DFT results

1. CsCl-type ScCu(110): the study of adsorption in HSE06+D4 (starting from r2SCAN's structures) H adsorption energy (HSE06+D4) -1.02 eV, N adsorption energy (HSE06+D4) -2.43 eV, HSE06+D4 adsorption energy difference (H minus N) 1.41 eV
2. Li$_{4}$LaPd$_{2}$(211) [P4$_{2}$/mnm], slab: large: RPBE adsorption energy of atomic oxygen at the GGA-RPBE level -2.30 eV
3. CuNb$_{3}$O$_{8}$(001) [P2$_{1}$/c]: HSE06, as a correction to r2SCAN+rVV10 ionisation energy calculated with HSE06 7.32 eV, depth of the HSE06 conduction band edge below the vacuum level at the most stable surface 5.57 eV
4. La$_{7}$Ga$_{16}$HfO$_{36}$ [P1]: r2SCAN (remark: the magnetic order is undecided) maximum atomic magnetic moment μ$_{max}$ 0.07 μB, saturation magnetic polarisation J$_{s}$ 0.02 T
5. FeNi$_{5}$ [C2/m]: r2SCAN V/N 10.7 Å³/atom
6. Sr$_{4}$Mg$_{4}$ZnCo$_{3}$(PO$_{4}$)$_{8}$ [P1]: r2SCAN+U E$_{f}$ -2.76 eV atom⁻¹
7. CaLa$_{2}$Sb$_{2}$(100) [P4/mbm]: r2SCAN molecular H$_{2}$O adsorption energy (DFT, r2SCAN) -0.87 eV
8. LaZrPt(001) [P4/nmm]: the study of a molecule's splitting in DFT (r2SCAN, on a path from the gas that only a learned potential relaxed) (remark: on (001)) DFT-r2SCAN reaction barrier for H$_{2}$S dissociation starting from the free molecule and clean surface 0.00 eV
9. La$_{3}$Bi$_{2}$Te(103) [Immm]: r2SCAN electron work function 3.07 eV
10. BaLaCuSe$_{3}$ [Pnma]: HSE06 theoretical electronic band gap 1.94 eV
11. ordered Mg$_{0.25}$Cd$_{0.5}$Zn$_{0.25}$Te [I$\bar{4}$]: r2SCAN+rVV10 shear modulus 16 GPa, elastic modulus (E) 42 GPa
12. BiGeTe$_{3}$ [R$\bar{3}$]: HSE06 theoretical electronic band gap 0.83 eV
13. spinel CuZr$_{2}$S$_{4}$: r2SCAN+rVV10 mass per unit volume 4.46 g/cm³, formation energy with respect to competing phases -5 meV/atom, E$_{coh}$ 5.61 eV atom⁻¹, DOS(E$_{F}$) 0.38 per eV per atom
14. Pt$_{5}$B$_{2}$ [C2/c]: r2SCAN+rVV10 net spin moment 0.00 Bohr magnetons per atom
15. Hf$_{3}$Ti$_{2}$Ge$_{3}$ [P6$_{3}$/mcm]: PBEsol E$_{f}$ -0.82 eV atom⁻¹
16. ordered In$_{0.5}$Al$_{0.5}$N [P3m1]: HSE06 theoretical direct band gap 2.09 eV, theoretical E$_{g}$^SOC 2.08 eV; vs measured: In0.5Al0.5N (alloy, wurtzite, P63mc): optical gap 2.56 eV (film, sputtered on sapphire, degenerate n-type 10^20-10^21 cm-3, Burstein-Moss shifted)
17. Zr$_{8}$In$_{4}$CN$_{3}$(10$\bar{1}$1) [P$\bar{3}$m1]: r2SCAN specific surface energy 1.64 J/m^2
18. Rh$_{4}$Ge$_{5}$ [P$\bar{4}$c2]: r2SCAN+rVV10 net spin moment 0.00 Bohr magnetons per atom
19. In$_{4}$SnSe$_{4}$ [Pa$\bar{3}$]: HSE06+D3 theoretical electronic band gap 1.86 eV; vs measured: band gap 1.6 eV (powder, diffuse reflectance UV-visible spectroscopy)
20. Pd7Ag6 [R-3m]: r2SCAN net spin moment 0.00 Bohr magnetons per atom
21. PbSnTeSe [R3m]: HSE06 theoretical electronic band gap 0.43 eV
22. La$_{15}$Ni$_{20}$HP$_{20}$O$_{10}$ [I4], spin polarization neglected: r2SCAN mass per unit volume 6.31 g/cm³, E$_{coh}$ 5.47 eV atom⁻¹, DOS(E$_{F}$) 0.397 per eV per atom
23. RaGe$_{7}$N$_{10}$ [Pc]: r2SCAN shear modulus 76 GPa, elastic modulus (E) 192 GPa
24. Sm$_{3}$InC(111) [Pm$\bar{3}$m]: r2SCAN specific surface energy 1.32 J/m^2
25. GdCrO3 [Pnma]: r2SCAN+U+rVV10 smallest splitting between the lowest and next conduction bands near the conduction band minimum 0.00 eV, smallest principal value of the conduction-band effective mass tensor 1.26 m0, heaviest principal electron mass 1.28 m0, abs(E$_{c}$↑ − E$_{c}$↓) 0.00 eV, vertical energy gap from the conduction band edge to the next band up 0.01 eV, smallest energy separation to the next band among states near the valence band maximum 0.00 eV
26. GaAlO$_{3}$ [Pna2$_{1}$]: r2SCAN+rVV10 E$_{f}$ -2.73 eV atom⁻¹
27. Al$_{2}$Hf$_{5}$N$_{3}$ [R$\bar{3}$m]: r2SCAN net spin moment 0.00 Bohr magnetons per atom
28. CaZnO2 [Pnma]: r2SCAN mass per unit volume 4.80 g/cm³, formation energy with respect to competing phases 34 meV/atom, E$_{coh}$ 4.69 eV atom⁻¹
29. beta-NaFeO2-type LiGaS$_{2}$(010): r2SCAN ionization potential 6.61 eV
30. In$_{5}$SnSb$_{3}$Te [P1]: HSE06 theoretical direct band gap 0.30 eV, theoretical E$_{g}$^SOC 0.07 eV
31. Sc6Mg2O [P-3m1]: r2SCAN K$_{0}$ 64 GPa
32. Gd$_{3}$Co$_{4}$Ge$_{4}$ [I$\bar{4}$3m]: r2SCAN K$_{0}$ 112 GPa